First-principles data

Task: estimate the GFN1-xTB (tight binding) result for As₂Ga₄NP in Ama2.
Answer: energy relative to the I4̄ ordering 2.669 meV atom⁻¹

Task: estimate the r2SCAN meta-GGA result for Ti4Ni4GeSi3 in Pm (remark: doubtful: it includes the strain energy of another functional's geometry).
Answer: enthalpy of formation -0.8 eV/atom

Q: What does PBEsol+D3(BJ) give for 8H-ZnS in P63mc (-1% biaxial strain in the (0001) plane)?
A: The direction-averaged hole mass mh (harmonic mean) is 0.425 mₑ.
As measured, unstrained ZnS (phase not stated) has a hole mass of 0.58 m_e (300 K, zincblende and wurtzite not distinguished).

Task: estimate the DFT (PBEsol) result for Al₆GaN₈Sc in C2/m.
Answer: volumetric mass density 4.553 g/cm^3, mean distance to the closest neighbouring atom 2.012 Å, a 9.215 Å, lattice parameter b 4.177 Å, c-axis length 8.230 Å and interaxial angle β in the conventional cell 116.5 deg

Task: estimate the PET-OMat-S+D3(BJ) (machine-learned potential) result for chalcopyrite CuInSe₂ (ε_biax = +0.75% in the (001) plane).
Answer: elastic strain energy 0.440 meV atom⁻¹ and average of the two in-plane principal stresses (tension taken as positive) 0.379 GPa

Q: What does DFT (PBE) give for Nb₂O₉Pb₃Zr in Pm?
A: The enthalpy of formation is -2.2 eV/atom.

Task: estimate the PBE0@PBE result for baddeleyite-type HfO₂ (ε_biax = +4.5% in the (001) plane).
Answer: calculated smallest direct gap 6.545 eV
When unstrained HfO2 (monoclinic, P21/c) is measured, the smallest direct gap is 5.61 eV (powder, 300 K, diffuse reflectance).

Task: estimate the mBJ result for MgO₂Zn in P3m1.
Answer: direction-averaged hole mass mh (harmonic mean) 1.496 mₑ

Task: estimate the PET-OMat-S (machine-learned potential) result for Zr4BNS2 in P-3m1.
Answer: volume per atom 16 Å3/atom

Task: estimate the DFT (PBE) result for As₂Cl₂Na₃V in Fmm2 (at 0.5 GPa).
Answer: volumetric mass density 2.871 g/cm^3, mean distance to the closest neighbouring atom 2.469 Å, shortest V–neighbor distance in the first coordination shell 2.267 Å, maximum first-shell V–neighbour separation r_max 2.296 Å and relative volume change -16.79 %

Q: What does rev-vdW-DF2 give for GeSi3C4 in Pmm2 (at 2 GPa)?
A: The volume per atom is 11 Å3/atom.

Task: estimate the DFT (PBEsol) result for CaSrNF in R3m (+0.5% biaxial strain in the (0001) plane).
Answer: lowest ω_opt(Γ) (< 0 if imaginary) 121.6 cm⁻¹

Task: estimate the DFT (PBE) result for LiCaPb2 in F-43m.
Answer: DOS within ~0.2 eV of EF 0.441 states/eV per atom and average band velocity magnitude at EF 6.113 10⁵ m/s

Q: What does rSCAN give for GeSi₃Ti₂V₂ in Pmm2 (remark: doubtful: it includes the strain energy of another functional's geometry)?
A: The enthalpy of formation is -0.4 eV/atom.

Q: What does PBEsol+D3(BJ) give for Al₃NSb₂ in P3m1 (biaxially strained by -3.6% in the (0001) plane, cell otherwise fixed)?
A: The calculated band gap Eg is 0.0 eV.

Task: estimate the DFT (PBEsol) result for Fe₂Mn₂Ni₅Pt in P4mm.
Answer: DOS within ~0.2 eV of EF 1.008 states/eV per atom, DOS spin polarization near EF -44.33 % and largest atomic spin magnetic moment 3.363 μ_B